DFT results

[r2SCAN+rVV10] RuTeTi in F-43m, #216, (110)-oriented surface: ionization energy = 4.17 eV
[r2SCAN+rVV10] Br4K3Li in R-3c, #167: density = 2.86 g/cm³, energy above competing phases = 35 meV/atom, cohesive energy = 3.17 eV/atom
[DFT (r2SCAN)] HfTiO4 in I-4m2: net magnetic moment = 0.00 μB/atom
[isotropic Eliashberg theory in PBEsol] C5Mo3SiZr3 in R3m, #160: superconducting temperature by isotropic Eliashberg theory = 10.5 K
[hybrid DFT (HSE06)] Ga4S4Si in I-4, #82: calculated band gap = 3.02 eV
[r2SCAN with the gap of HSE06, with independent particles] CaCsInS3 in Cmcm, #63, gap: HSE06, wavelength: 193, period: 100, width: 30, height: 150: film's refractive index n at 193 nm = 2.42, film's extinction coefficient k at 193 nm = 1.38
[DFT (r2SCAN)] As4Ge3 in Pnma, #62, (110)-oriented surface: surface energy = 0.39 J/m2
[DFT (r2SCAN)] BaCaIr4 in F-43m, #216: bulk modulus = 153 GPa
[r2SCAN+rVV10] CSe2 in Cmce, #64, (110)-oriented surface: surface energy = 0.13 J/m2
[r2SCAN+rVV10] AlAs in Pbam, #55: bulk modulus = 71 GPa; vs experimental value: AlAs (F-43m): bulk modulus 74 GPa (X-ray diffraction in a diamond anvil cell)
[DFT (r2SCAN)] LaN2Ti in Pnma, #62, wavelength: 5000, thickness: 10: yellowness b* = -1, chroma C* = 2, share of sunlight that a flat surface absorbs = 63 %, transmittance of daylight through a film 10 nm thick = 56 %, width of the hyperbolic range of photon energy = 0.00 eV, contrast of the reflectance between polarisations at 5000 nm = 16 points
[r2SCAN+U] Cu3K3Li2O12Ti4 in C2/m, #12: volume = 11.8 Å³/atom
[r2SCAN+rVV10] La2O2Te in I4/mmm, #139, (001)-oriented surface (remark: may be polar): surface energy = 1.78 J/m2
[DFT (r2SCAN)] Cs6Si43H6 in R32: volume = 20.8 Å³/atom
[hybrid DFT (HSE06)] HfO4Sn in Cmmm, #65, temperature: 300, grain: 20: lattice thermal conductivity along c at 300 K by the Boltzmann equation in HSE06 = 47.85 W/(m K)
[r2SCAN+U] CrCuMnO4 in P4_122, #91: volume = 10.3 Å³/atom
[DFT (r2SCAN)] MgS2Sb2Se2 in C2/m, #12, (001)-oriented surface: ionization energy = 5.54 eV
[DFT (r2SCAN)] BNb2Ru6 in Fm-3m, #225: volume = 13.7 Å³/atom
[r2SCAN+U] Ba2CoO6Sr in P-1, #2: net magnetic moment = 0.00 μB/atom
[DFT (r2SCAN)] Nb3O6Th in P6_322, #182, (10-10)-oriented surface: work function = 3.11 eV
[optB86b-vdW] 1T-Se2Ti: net magnetic moment = 0.00 μB/atom
[r2SCAN+rVV10] Ba4Pd in I4/mmm: bulk modulus = 12 GPa
[DFT-PBEsol] As2Hf2Si2Zn in P-4m2, #115, (001)-oriented surface: surface energy = 1.05 J/m2
[DFT (r2SCAN)] Ge2Se3 in P-3m1: ratio of the second-greatest to the greatest of the three principal plasma energies = 1, share of sunlight that a flat surface absorbs = 53 %, plasmonic quality −ε1/ε2 at 1550 nm = 1.27, reflectance at 1550 nm = 80 %, contrast of the reflectance between polarisations at 1550 nm = 15 points
[DFT (r2SCAN)] Au14Cu30Na6Rb7 in P4/mmm, #123: formation energy = -0.10 eV/atom
[the Boltzmann equation for a metal (on r2SCAN's electron-phonon coupling, with PBEsol's spin-orbit correction)] Pt9Sc2Ta in P4/mmm, #123: mean free path of electrons at 300 K in r2SCAN, with any correction for spin-orbit coupling = 18.8 nm, phonon-limited resistivity at 300 K = 20.47 μΩ cm, resistivity at 300 K of a square wire 8 nm wide in r2SCAN, with any correction for spin-orbit coupling = 34.4 μΩ cm, Drude lifetime of the electrons at 300 K in r2SCAN, with any correction for spin-orbit coupling = 33.4 fs, ratio of the highest to the lowest resistivity by direction in r2SCAN, with any correction for spin-orbit coupling = 1.63, phonon-limited resistivity at 300 K along the best direction in r2SCAN, with any correction for spin-orbit coupling = 17.84 μΩ cm
[DFT (r2SCAN)] C5MgSi5 in P3m1, #156: bulk modulus = 196 GPa
[r2SCAN+rVV10] MgAl2SnAs4 in I-4: volume = 24.8 Å³/atom
[DFT (r2SCAN)] beta-PtO2 in Pnnm: volume = 10.7 Å³/atom
[DFT (r2SCAN)] AgCaLaSe3 in Pnma, #62, (101)-oriented surface: ionization energy = 5.39 eV
[DFT-PBEsol] Co2InP in Pmmn, #59: volume = 13.6 Å³/atom
[r2SCAN+rVV10] K2In2BiAs in P4/nmm: ratio of the second-greatest to the greatest of the three principal plasma energies = 1, share of sunlight that a flat surface absorbs = 57 %, transmittance of daylight through a film 10 nm thick = 39 %, plasmonic quality −ε1/ε2 at 1550 nm = 2.57, reflectance at 1550 nm = 66 %, contrast of the reflectance between polarisations at 1550 nm = 68 points